{"compound": "LiMgAsO4", "space_group": "Pnma, #62", "method": "HSE06", "volume [Å³/atom]": 10.8}
{"compound": "Ag2CdSiTe2Se2", "space_group": "C2, #5", "method": "r2SCAN+rVV10", "volume [Å³/atom]": 28.1}
{"compound": "Fe3GaAl2", "space_group": "Pmmm", "method": "r2SCAN", "volume [Å³/atom]": 12.6}
{"compound": "CuTaTeO6", "space_group": "C2/m, #12", "system": "spin-unpolarized", "method": "HSE06", "volume [Å³/atom]": 13.1}
{"compound": "Sc7Ag2Te2", "space_group": "Imm2", "method": "r2SCAN+rVV10", "volume [Å³/atom]": 23.1}
{"compound": "Ca35ZrN12Te18", "space_group": "P1", "method": "r2SCAN+rVV10", "volume [Å³/atom]": 24.5}
{"compound": "cubic perovskite BaBiO3", "method": "r2SCAN+rVV10", "volume [Å³/atom]": 16.5, "measured": "BaBiO3 (C2/m): volume = 16.42 Å³/atom (diffraction)"}
{"compound": "BaSb2B2O7", "space_group": "R32, #155", "method": "r2SCAN+rVV10", "volume [Å³/atom]": 13.6}
{"compound": "RhZr7O16", "space_group": "P1", "method": "r2SCAN", "volume [Å³/atom]": 11.4}
{"compound": "BaMg2Bi2", "space_group": "P-3m1, #164", "method": "r2SCAN", "volume [Å³/atom]": 34.2, "measured": "volume = 33.63 Å³/atom (diffraction)"}
{"compound": "Hf2Ga3C4", "space_group": "P6_3/mmc, #194", "method": "r2SCAN", "volume [Å³/atom]": 12.2}
{"compound": "Tl2Ba3O6", "space_group": "I4/mmm, #139", "method": "r2SCAN", "volume [Å³/atom]": 18.4}
{"compound": "LiAg3Au3", "space_group": "Cmmm, #65", "method": "r2SCAN", "volume [Å³/atom]": 16.8}
{"compound": "SrNdCuS3", "space_group": "Pnma, #62", "method": "r2SCAN", "volume [Å³/atom]": 23.0}
{"compound": "CaMg12Zn23O36", "space_group": "Cm, #8", "method": "r2SCANh", "volume [Å³/atom]": 11.8}
{"compound": "CaRhBi2", "space_group": "P4/nmm", "method": "LDA", "volume [Å³/atom]": 23.8}
{"compound": "Zr2N", "space_group": "P4_2/mnm, #136", "method": "r2SCAN+rVV10", "volume [Å³/atom]": 16.0}
{"compound": "La3Sc", "space_group": "Pm-3m, #221", "method": "r2SCAN+rVV10", "volume [Å³/atom]": 33.0}
{"compound": "CdZr(AsO4)2", "space_group": "C2/m", "method": "r2SCAN+rVV10", "volume [Å³/atom]": 13.7}
{"compound": "AgAl5Se8", "space_group": "P-42m, #111", "method": "r2SCAN+rVV10", "volume [Å³/atom]": 24.5}
{"compound": "ordered Ga0.5Al0.5Sb0.5As0.5", "space_group": "R3m, #160", "method": "r2SCAN+rVV10", "volume [Å³/atom]": 25.8}
{"compound": "Pt8Ga", "space_group": "I4/mmm", "method": "r2SCAN", "volume [Å³/atom]": 15.1}
{"compound": "Mn2Ni", "space_group": "Immm, #71", "method": "r2SCAN", "volume [Å³/atom]": 13.1}
{"compound": "Pb31RuSe32", "space_group": "Fmm2, #42", "method": "r2SCAN+rVV10", "volume [Å³/atom]": 28.6}
{"compound": "Cd3BeSe4", "space_group": "P-43m", "method": "r2SCAN+rVV10", "volume [Å³/atom]": 25.1}
{"compound": "Sc2Rh5Si", "space_group": "Pbam, #55", "method": "r2SCAN", "volume [Å³/atom]": 14.5}
{"compound": "HfZr32Te31", "space_group": "Cm, #8", "method": "r2SCAN", "volume [Å³/atom]": 24.8}
{"compound": "BaCrO4", "space_group": "Pnma", "method": "r2SCAN+rVV10", "volume [Å³/atom]": 15.1, "measured": "volume = 15.38 Å³/atom (diffraction)"}
{"compound": "PbGaO(BO3)", "space_group": "Pnma, #62", "method": "r2SCAN", "volume [Å³/atom]": 12.3, "measured": "volume = 12.14 Å³/atom (299 K, diffraction)"}
{"compound": "Sr2Pt4As2P", "space_group": "I-4m2, #119", "method": "r2SCAN", "volume [Å³/atom]": 19.9}
{"compound": "Bi15V16SbO64", "space_group": "I-4m2", "method": "r2SCAN", "volume [Å³/atom]": 14.3}
{"compound": "Lu2(HPO3)3", "space_group": "Pnma, #62", "method": "r2SCAN", "volume [Å³/atom]": 10.8}